LAK predicts that cubic Hf3TiC4 in Pm-3m has a volume of 12.2 A^3/atom.
GGA-PBEsol predicts that cinnabar HgTe (sheared by +2.4% between the [11-20] and [0001] axes) (remark: without LO-TO splitting) has a highest phonon wavenumber at q = 0 (without LO–TO splitting) of 166 cm^-1. Experiment gives HgTe (zinc blende, F-43m) a highest zone-centre phonon of 116 cm⁻¹ (film, 1.5 K, resonant Raman scattering).
AM05 predicts that SnCuGe in F-43m has a formation energy from the elements of 0.13 eV atom⁻¹.
HSE gives SrZnCdF6 in P312 a mass density of 4.491 g/cm³, an average nearest-neighbor distance of 2.115 Å, a cell length a of 5.595 Å, a length of lattice vector c of 5.174 Å, an average nearest-neighbor distance around Zn (CN = 6) of 2.051 Å and an average nearest-neighbor distance around Cd (CN = 6) of 2.229 Å.
PET-OMAD-S (machine-learned potential) predicts that Sc3As2S in P-3m1 has a formation energy from the elements of -1.65 eV atom⁻¹.
GGA-PBEsol predicts that orthorhombic VNb in Imma has a volume of 15.3 A^3/atom.
PBEsol+DMFT predicts that Co4N in Pm-3m (+1% uniaxial strain along [111]) has a largest lasting magnetic moment of any d shell in the paramagnetic regime of 1.719 Bohr magnetons and a largest instantaneous d-shell moment m_inst of 1.915 Bohr magnetons.
MACE-MPA-0 (machine-learned potential) gives hexagonal Ca3Sr3As4P2 in P-62m a Hill-averaged shear modulus GH of 26.60 GPa, an E_Hill of 66.60 GPa, a C11 of 83.84 GPa, a C12 of 36.34 GPa, a C13 of 19.89 GPa and a C33 of 84.18 GPa.
GGA-PBEsol gives trigonal SrLaAg2P2 in P-3m1 a formation energy from the elements of -0.83 eV atom⁻¹.
r²SCAN+rVV10 gives hexagonal GeSb4Te7 in P-3m1 a lowest zone-center optical phonon frequency (negative if imaginary) of 11.25 cm^-1.
PET-OMat-S+D3(BJ) (machine-learned potential) predicts that hexagonal BaMgPH in P6_3mc has a formation energy from the elements of -0.80 eV atom⁻¹.
GGA-PBEsol predicts that tetragonal Zn4SSe2Te in I-42m (remark: doubtful) has a static dielectric constant κ of 10.5.
r²SCAN predicts that orthorhombic CaGa2S2Se2 in Cccm (fixed SrGa2S2Se2 cell) has a calculated minimum direct band gap of 2.633 eV.
r²SCAN gives cubic Ca3AlN in Pm-3m a density of states within about 0.2 eV of the Fermi energy of 0.635 states/eV per atom, an intraband plasma frequency ωp (isotropic average) of 3.733 eV and a mean ρ0 × λ over crystal directions of 16.44 10⁻¹⁶ Ω m².
r²SCAN predicts that rhombohedral Be3Zn2Se2Te3 in R3m has a formation energy from the elements of -0.60 eV atom⁻¹.
PBEsol0 gives orthorhombic BaSi2 (ε_biax = +1.6% in the (010) plane) a calculated Eg of 2.04 eV. Experimentally, unstrained BaSi2 (orthorhombic, BaSi2 type, Pnma) has a band gap of 1.3 eV (300 K, indirect; one of two listed values).
r²SCAN+SOC gives orthorhombic La3Bi2S in Immm a density of states within about 0.2 eV of the Fermi energy of 0.391 states/eV per atom.
GGA-PBEsol gives orthorhombic KAl2F7 in Cmmm a lowest zone-center optical phonon frequency (negative if imaginary) of -55.51 cm^-1, an orientationally averaged electronic relative permittivity εr,∞ of 2.151 and an isotropically averaged refractive index n(λ → ∞) of 1.467.
GGA-PBEsol predicts that CsCl-type CoFe (ε_biax = -1.2% in the (110) plane) has a density of states within about 0.2 eV of the Fermi energy of 0.801 states/eV per atom, a ⟨vF⟩ of 3.657 10⁵ m/s, a spin polarization near the Fermi level of -60.53 %, a maximum spin magnetic moment on a single atom of 2.757 Bohr magnetons, a strain energy Es of 4.722 meV atom⁻¹ and a half-trace of the in-plane stress tensor (compression negative) of -5.746 GPa. When unstrained CoFe (Pm-3m) is measured, the ordered moment is 2.9 μB (for Fe).
HSE gives KBaHgAs in F-43m a calculated Eg of 1.15 eV.
PET-OMat-S (machine-learned potential) predicts that orthorhombic RbLiI2 in Immm has a volume of 41.3 A^3/atom.
r²SCAN gives hexagonal KGeSb in P6_3mc a calculated minimum direct band gap of 0.558 eV.
vdW-DF predicts that monoclinic HgPtCl6 in C2/m has a lowest zone-center optical phonon frequency (negative if imaginary) of 39.19 cm^-1.
mBJ gives tetragonal AgIn2PSe2 in I-4m2 (+1% biaxial (001) strain at constant perpendicular cell length) a calculated minimum direct band gap of 0.893 eV.